Calculated properties

We ran r2SCAN+D4 on S2O3F4 (space group P-1, No. 2) and found that its ρ_calc is 2.45 g/cm3 and its energy relative to competing phases is 93 meV atom⁻¹.
We ran PBE on cesium sodium selenide (Cs2NaSe2) (space group I4/mmm, No. 139) and found that its average volume per atom is 38.7 A^3/atom.
When copper nickel titanium oxide (Cu2NiTiO4) (space group P2/m, No. 10) is calculated with r2SCAN+U, the elastic shear modulus is 53 GPa and the modulus of elasticity in tension is 142 GPa.
When K3I3F10 (space group Cmmm, No. 65) is calculated with PBE, the net magnetization is 0.00 μB per atom.
We ran r2SCAN+rVV10 on Cs2KCdCl5 (space group Pmm2) and found that its net magnetization is 0.00 μB per atom.
We ran r2SCAN+U+rVV10 on Ruddlesden–Popper Sr3V2O7 (space group I4/mmm) and found that its net magnetization is 0.00 μB per atom.
When calcium beryllium phosphide (Ca2BeP2) (space group Ibam, No. 72) is calculated with r2SCAN+rVV10, the net magnetization is 0.00 μB per atom.
When hafnium aluminum oxide (Hf6Al2O) (space group I4/mmm, No. 139) is calculated with r²SCAN, the net magnetization is 0.00 μB per atom.
When copper magnesium oxide (Cu2MgO4) (space group I41/a, No. 88) is calculated with r²SCAN, the net magnetization is 0.00 μB per atom.
We ran HSE06 on (Se5S3)(Br2)2 (space group Cm) and found that its theoretical E_gap is 2.12 eV.
When intermetallic CaAuAl (space group Pnma, No. 62) is calculated with r²SCAN, the ρ_calc is 6.88 g/cm3, the energy relative to competing phases is -56 meV atom⁻¹, the crystal binding energy relative to isolated atoms is 3.78 eV/atom and the total density of states (TDOS) at E_F is 0.33 per eV per atom.
When Tl4CdO3 (space group P3m1) is calculated with r²SCAN, the net magnetization is 0.00 μB per atom.
We ran r²SCAN on tetragonal spinel LiMn2O4 and found that its average volume per atom is 10.0 A^3/atom. Experimentally, LiMn2O4 (Fd-3m) has a volume of 10.02 Å³/atom (diffraction).
When L12 Ti3Al (space group Pm-3m, No. 221) is calculated with PBE, the theoretical E_gap is 0.00 eV. When Ti3Al (P63/mmc) is measured, the band gap is 0 eV (metallic, no gap).
When Li2TcCl6 (space group C2/m) (double counting: following, kelvin: 600) is calculated with PBEsol+DMFT at 600 K, paramagnetic, the E_g (DMFT, paramagnetic) is 0.4 eV, the DMFT long-time local moment along one axis in the paramagnetic state, maximum over sites is 2.7 μ_B and the maximum instantaneous local moment along a single axis (DMFT) is 3.00 μ_B.
We ran r²SCAN on calcium cadmium zinc nitride (CaCdZnN2) (space group P3m1, No. 156) and found that its formation energy from the elements is -0.34 eV/atom.
We ran r2SCAN+rVV10 on intermetallic CsBaBi (space group P-62m, No. 189) and found that its elastic shear modulus is 9.1 GPa and its modulus of elasticity in tension is 23.3 GPa.
When KMnCl4 (space group P21/c) is calculated with r2SCAN+U+rVV10, the largest atom-resolved magnetic moment is 3.78 μ_B, the magnetisation μ_0M is 0.29 T and the energy gain of the FM state over the most stable alternative spin configuration is 2 meV per magnetic atom.
We ran PBE on LaYS2 (space group R-3m) and found that its elastic shear modulus is 41.8 GPa and its modulus of elasticity in tension is 108 GPa.
When Ti6Nb7Mo3Cu2 (space group P4mm) (compare: mixture) is calculated with LDA against the same mixture, the ΔE_LDA vs. competing-phase mixture is 29 meV atom⁻¹.
When NaTiO2 (space group Pmmn) is calculated with r²SCAN, the average volume per atom is 10.6 A^3/atom.
We ran LAK on lithium aluminum phosphide (Li6AlP3) (space group Imm2, No. 44) and found that its theoretical E_gap is 1.87 eV.
We ran r2SCAN+rVV10 on AgBr2 (space group I-4) and found that its ρ_calc is 4.94 g/cm3 and its crystal binding energy relative to isolated atoms is 2.25 eV/atom.
When MgTlBi (space group P-62m) is calculated with r2SCAN+rVV10, the ρ_calc is 8.29 g/cm3, the energy relative to competing phases is 83 meV atom⁻¹, the crystal binding energy relative to isolated atoms is 2.35 eV/atom and the total density of states (TDOS) at E_F is 0.33 per eV per atom.
When thallium strontium tantalum oxide (TlSr2TaO6) (space group I4/m, No. 87) is calculated with r2SCANh, the theoretical minimum direct band gap is 3.78 eV, the ρ_calc is 7.85 g/cm3 and the energy relative to competing phases is 19 meV atom⁻¹.
When lithium bismuth selenide (LiBiSe2) (space group R-3m, No. 166) is calculated with r2SCAN+rVV10, the decomposition energy for Se(s) loss is 0.79 eV per Se atom and the first-step mass loss due to Se release is 31.7 %.
We ran r2SCAN+U+rVV10 on manganese scandium titanium oxide (MnScTiO4) (space group C2/c, No. 15) and found that its average volume per atom is 11.9 A^3/atom.
When Li2SnF6 (space group P42/mnm) is calculated with PBE, the ρ_calc is 3.80 g/cm3, the energy relative to competing phases is -113 meV atom⁻¹ and the crystal binding energy relative to isolated atoms is 4.22 eV/atom.
When arsenopyrite-type OsAsS is calculated with r²SCAN, the net magnetization is 0.00 μB per atom.
We ran r2SCAN+U on cesium silver nickel fluoride (Cs2AgNiF6) (space group P4/mmm, No. 123) and found that its average volume per atom is 16.2 A^3/atom.
When bismuth indium telluride (Bi3InTe6) (space group R3m, No. 160) is calculated with HSE06, the theoretical minimum direct band gap is 0.94 eV.
When Na2AgTaSe4 (space group P-42m) is calculated with HSE06, the theoretical E_gap is 2.89 eV.